{"compound": "ZrPdSn", "space_group": "P63mc", "method": "AM05", "cell volume per atom [Å^3/atom]": 20, "measured": "ZrPdSn (F-43m): volume = 21.05 Å³/atom (diffraction)"}
{"compound": "Rb2KNbO4", "space_group": "I-42m", "method": "r2SCAN", "cell volume per atom [Å^3/atom]": 23}
{"compound": "Au2NiIn", "space_group": "No. 119", "method": "SevenNet-0 (machine-learned potential)", "Hill shear modulus [GPa]": 3.32, "Young's modulus (Voigt–Reuss–Hill average) [GPa]": 9.85, "elastic modulus C11 [GPa]": 116.0, "elastic modulus C12 [GPa]": 112.2, "elastic modulus C13 [GPa]": 109.6, "elastic modulus C33 [GPa]": 135.7}
{"compound": "MoIr3", "space_group": "P63/mmc", "method": "BEEF-vdW", "E_form [eV atom⁻¹]": -0.3}
{"compound": "Zn2PN3", "space_group": "No. 36", "system": "+1% equibiaxial strain in (010)", "method": "B1WC", "calculated band gap Eg [eV]": 3.9, "measured": "unstrained Zn2PN3 (Cmc21): band gap = 3.7 eV (powder, diffuse reflectance)"}
{"compound": "PCl3 (phosphorus trichloride)", "space_group": "No. 173", "system": "under 0.5 GPa pressure", "method": "LDA", "calculated band gap Eg [eV]": 3.3}
{"compound": "Mg6In2N", "space_group": "No. 225", "method": "r2SCAN", "cell length a [angstrom]": 8.818, "crystal density [g/cm3]": 3.772, "mean NN distance [angstrom]": 2.366}
{"compound": "ordered In0.25Al0.75P0.75Sb0.25", "space_group": "No. 156", "method": "LDA", "E_form [eV atom⁻¹]": -0.3}
{"compound": "Ca2CuZn6", "space_group": "No. 164", "method": "PBEsol", "E_form [eV atom⁻¹]": -0.2}
{"compound": "Ti4PtAg", "space_group": "No. 123", "method": "r2SCAN", "lowest optical-branch frequency at the BZ center (negative for an imaginary mode) [1/cm]": 85.47}
{"compound": "BaSnV2O8", "space_group": "No. 164", "method": "BEEF-vdW", "Hill shear modulus [GPa]": 27.04, "Young's modulus (Voigt–Reuss–Hill average) [GPa]": 71.04, "elastic modulus C11 [GPa]": 125.4, "elastic modulus C12 [GPa]": 60.45, "elastic modulus C13 [GPa]": 34.28}
{"compound": "Nb4InC2Te", "space_group": "No. 187", "method": "LDA", "average DOS within approximately ±0.2 eV of the Fermi level [states/eV per atom]": 0.523}
{"compound": "NbWSiP", "space_group": "No. 44", "method": "LDA", "average DOS within approximately ±0.2 eV of the Fermi level [states/eV per atom]": 0.169, "Fermi velocity averaged over the Fermi surface [10⁵ m/s]": 3.736}
{"compound": "InGaSb2", "space_group": "R3m", "method": "PET-OMat-S (machine-learned potential)", "lowest optical-branch frequency at the BZ center (negative for an imaginary mode) [1/cm]": 26.80}
{"compound": "MgGaAlS3Te", "space_group": "No. 1", "method": "LDA", "remark": "doubtful: it includes the strain energy of another functional's geometry", "E_form [eV atom⁻¹]": -1.0}
{"compound": "RbK2P", "space_group": "No. 225", "method": "DD-RSH-CAM", "calculated band gap Eg [eV]": 1.8}
{"compound": "K2PtS2", "space_group": "Immm", "system": "+3% biaxial strain in the (010) plane", "method": "r2SCAN", "elastic strain energy [meV/atom]": 13.07, "mean in-plane stress σ∥ (positive = tensile) [GPa]": 2.807}
{"compound": "C2H6Zn", "space_group": "No. 14", "system": "under 1.5 GPa pressure", "method": "SOGGA", "calculated minimum direct band gap [eV]": 4.365}
{"compound": "Mn2CoGa", "space_group": "No. 216", "method": "HSE06", "remark": "doubtful", "lowest optical-branch frequency at the BZ center (negative for an imaginary mode) [1/cm]": 146.7}
{"compound": "PbCaF4", "space_group": "No. 123", "method": "LDA (VWN)", "direction-averaged hole mass mh (harmonic mean) [m₀]": 2.361}
{"compound": "ZrZn", "space_group": "No. 123", "method": "PBEsol", "average DOS within approximately ±0.2 eV of the Fermi level [states/eV per atom]": 0.284}
{"compound": "ordered AgCa0.5Sr0.5Cl3", "space_group": "No. 146", "method": "HSE06", "calculated band gap Eg [eV]": 4.1}
{"compound": "EuMg2Au", "space_group": "No. 63", "method": "r2SCAN", "average DOS within approximately ±0.2 eV of the Fermi level [states/eV per atom]": 0.873, "near-EF spin polarization [%]": 39.88, "Hill shear modulus [GPa]": 23.69, "Young's modulus (Voigt–Reuss–Hill average) [GPa]": 60.42, "maximum local spin moment [μ_B]": 6.909, "Poisson's ratio (Hill)": 0.275}
{"compound": "LaY3O4F4", "space_group": "No. 107", "method": "SevenNet-l3i5+D3(BJ) (machine-learned potential)", "E_form [eV atom⁻¹]": -3.9}
{"compound": "GaGeO3", "space_group": "No. 162", "system": "under uniaxial strain of -3.6% in the [11-20] direction, other dimensions fixed", "method": "r2SCAN", "mean NN distance [angstrom]": 1.803, "smallest first-neighbour distance of oxygen [angstrom]": 1.766, "maximum first-shell bond length around oxygen [angstrom]": 1.967}
{"compound": "NbWPd2", "space_group": "No. 47", "method": "AM05", "remark": "doubtful", "Fermi velocity averaged over the Fermi surface [10⁵ m/s]": 4.072}
{"compound": "ordered Zn0.25Cd0.75AsP", "space_group": "No. 1", "method": "HSE06", "average bond length from Zn to its 4 closest atoms [angstrom]": 2.542}
{"compound": "Bi2Se3 (bismuth selenide)", "space_group": "No. 12", "method": "SCAN+rVV10", "cell volume per atom [Å^3/atom]": 29, "measured": "Bi2Se3 (R-3m): volume = 28.38 Å³/atom (diffraction)"}
{"compound": "IrSiTe", "space_group": "No. 14", "method": "PET-MAD-S 1.6 (machine-learned potential)", "Hill shear modulus [GPa]": 91.76, "Young's modulus (Voigt–Reuss–Hill average) [GPa]": 224.7, "Poisson's ratio (Hill)": 0.224, "polycrystalline longitudinal sound velocity [km/s]": 5.104, "speed of sound (shear waves, polycrystal) [km/s]": 3.043, "Debye temperature (elastic) [K]": 373.0}
{"compound": "Cs2AgAuTe2", "space_group": "No. 187", "system": "+0.5% uniaxial deformation along [0001]", "method": "BEEF-vdW", "remark": "without LO-TO splitting", "maximum zone-center phonon frequency (no LO-TO splitting) [1/cm]": 116}
{"compound": "NaAlBiH", "space_group": "No. 186", "method": "WC", "E_form [eV atom⁻¹]": -0.2}
{"compound": "Sn2CuIn", "space_group": "No. 123", "method": "LDA", "remark": "without LO-TO splitting", "maximum zone-center phonon frequency (no LO-TO splitting) [1/cm]": 144}